Calculated properties

According to PET-OMat-S (machine-learned potential), SnGe3O8 (space group R-3) has a mean atomic volume of 9.6 Å^3/atom.
According to CHGNet 0.3.0 (machine-learned potential), Tl2BiSbSe4 (space group C2/m, No. 12) (under biaxial strain of -1% in the (010) plane) has a mean atomic volume of 30.1 Å^3/atom.
At the PBE+D3(BJ) level, Nb2SSe3 (space group P3m1, No. 156) shows a formation energy per atom of -0.93 eV per atom.
At the PBE+D3(BJ) level, TaReS2Se2 (space group P3m1, No. 156) shows a formation energy per atom of -0.65 eV per atom.
According to HSE06@PBE, YLuAl2O6 (space group P-3m1, No. 164) (under biaxial strain of -0.8% in the (10-10) plane) has a calculated direct gap Eg,dir of 5.670 eV.
At the LDA level, Ga2AlN3 (space group P63mc) shows a calculated Eg of 2.43 eV. When Ga2AlN3 (alloy, P63mc) is measured, the band gap is 4.09 eV (film, photoluminescence peak).
At the r²SCAN level, LaScO3 (space group C2/m) (-0.5% biaxial strain in the (100) plane) shows a maximum distance from Sc to its first-shell neighbors of 2.212 Å and an ε⊥ (normal to the (100) plane) of 0.463 %.
According to LDA, BiCoO3 (space group R3c) (+2% biaxial strain in the (0001) plane) has a mean atomic volume of 10.9 Å^3/atom.
According to PET-MAD-S 1.6 (machine-learned potential), La2Ag4AlGa (space group R-3m, No. 166) (remark: without LO-TO splitting) has a highest phonon wavenumber at q = 0 (without LO–TO splitting) of 221 1/cm.
At the GGA-PBE level, MoCu (space group R-3m, No. 166) shows a formation energy per atom of 0.34 eV per atom.
According to PBE+U, CsK2Gd3F12 (space group Cm, No. 8) has a formation energy per atom of -3.91 eV per atom.
According to GGA-PBEsol, HfW (space group Pm-3m, No. 221) (under biaxial strain of +1.6% in the (110) plane) has a density of 16.59 g cm⁻³, a nearest-neighbor distance averaged over all atoms of 2.836 Å, a shortest Hf nearest-neighbour distance of 2.836 Å, a maximum distance from Hf to its first-shell neighbors of 2.899 Å and an ε⊥ (normal to the (110) plane) of -1.731 %.
At the MACE-MPA-0 (machine-learned potential) level, magnesium niobate (space group P4_2/mnm, No. 136) (remark: without LO-TO splitting) shows a highest phonon wavenumber at q = 0 (without LO–TO splitting) of 839 1/cm. As measured, MgNb2O6 (Pbcn) has a highest zone-centre phonon of 906.8 cm⁻¹ (powder, doped, Raman).
At the GW (G₀W₀@PBE) level, 2H-WSSe (space group P63mc) shows a calculated Eg of 1.21 eV. As measured, WSSe (P3m1) has an optical gap of 1.89 eV (film, 1 layer, 4 K, reflectance contrast and photoluminescence).
According to GGA-PBE, Fe6Sn4C (space group P6_3/mmc, No. 194) has a formation energy per atom of 0.01 eV per atom.
According to LAK, Al5P2As2Sb (space group R3m, No. 160) (remark: doubtful: it includes the strain energy of another functional's geometry) has a formation energy per atom of -0.52 eV per atom.